Q: What does DFT (r2SCAN) give for Ni3AgCu2 (P3m1)?
A: The V/N is 12 Å³ per atom.

Q: What does SG4 give for Pb4Sn3S6Se (Cm) (-2% uniaxial strain along [010])?
A: The V/N is 25 Å³ per atom.

Task: estimate the DFT (r2SCAN) result for monoclinic Cd4Cu2S5O (C2/m, no. 12) (external pressure of 10 GPa).
Answer: V/N 16 Å³ per atom

Q: What does MACE-MPA-0 (machine-learned potential) give for orthorhombic CaPbTi2O6 (Amm2, no. 38)?
A: The V/N is 12 Å³ per atom.

Q: What does BEEF-vdW give for cubic NbIrCuAl (P-43m, no. 215)?
A: The V/N is 15 Å³ per atom.

Q: What does CHGNet 0.3.0 (machine-learned potential) give for rhombohedral cadmium hexafluorozirconate (R-3, no. 148)?
A: The V/N is 19 Å³ per atom.

Q: What does r²SCAN+SOC give for CrB-type YGe (Cmcm, no. 63)?
A: The V/N is 23 Å³ per atom.

Q: What does DFT-PBEsol give for tetragonal Y2Pt2In (P4/mbm, no. 127) (+3% equibiaxial strain in (001))?
A: The V/N is 22 Å³ per atom.

Q: What does DFT-PBEsol give for monoclinic RuInSe4 (P2_1/c, no. 14)?
A: The V/N is 21 Å³ per atom.

Q: What does DFT (r2SCAN) give for monoclinic WTiSn2Se8 (C2/m, no. 12)?
A: The V/N is 26 Å³ per atom.

Q: What does DFT (r2SCAN) give for Ta8Ru (I4/mmm) (+1.5% biaxial strain in the (100) plane)?
A: The V/N is 18 Å³ per atom.

Task: estimate the HISS+SOC result for hexagonal Hf6Bi2As (P-62m, no. 189).
Answer: V/N 21 Å³ per atom

Task: estimate the hybrid DFT (HSE06) result for orthorhombic HfZr2Ni4Ge4 (Immm, no. 71) (under uniaxial strain of +1% in the [100] direction).
Answer: V/N 15 Å³ per atom

Task: estimate the DFT (r2SCAN) result for cubic Cr2Ru (Fd-3m, no. 227) (external pressure of 4.5 GPa).
Answer: V/N 12 Å³ per atom

Q: What does SevenNet-0 (machine-learned potential) give for orthorhombic hafnium germanate (Cmmm, no. 65)?
A: The V/N is 11 Å³ per atom.
In experiments on HfGeO4 (I41/a), the volume is 10.34 Å³/atom (diffraction).

Q: What does hybrid DFT (HSE06) give for rhombohedral ZnPbO3 (R32, no. 155) (R32 chemical order, 71% hetero-pairs)?
A: The V/N is 12 Å³ per atom.

Q: What does DFT-PBEsol give for orthorhombic ordered In0.5Al0.5P0.5As0.5 (Pmm2, no. 25) (external pressure of 6 GPa)?
A: The V/N is 22 Å³ per atom.

Task: estimate the PET-OMat-S (machine-learned potential) result for monoclinic V2W2C3 (C2/m, no. 12).
Answer: V/N 11 Å³ per atom

Task: estimate the DFT (r2SCAN) result for rhombohedral VHg (R-3m, no. 166) (remark: not the ground state; doubtful: it relaxed to a cell whose proportions differ from the given one's by over 8%).
Answer: V/N 19 Å³ per atom

Q: What does DFT-PBEsol give for trigonal BaZrPd2Sb2 (P-3m1, no. 164)?
A: The V/N is 24 Å³ per atom.

Q: What does DFT-PBEsol give for Ca2SrAl2As4 (C2/m)?
A: The V/N is 24 Å³ per atom.

Q: What does DFT (r2SCAN) give for BaTiP2 (Cmcm)?
A: The V/N is 24 Å³ per atom.

Q: What does hybrid DFT (HSE06) give for orthorhombic YInRu2O7 (Imma, no. 74) (remark: not the ground state)?
A: The V/N is 11 Å³ per atom.

Task: estimate the PET-OMat-S+D3(BJ) (machine-learned potential) result for cubic silane (I-43m, no. 217).
Answer: V/N 12 Å³ per atom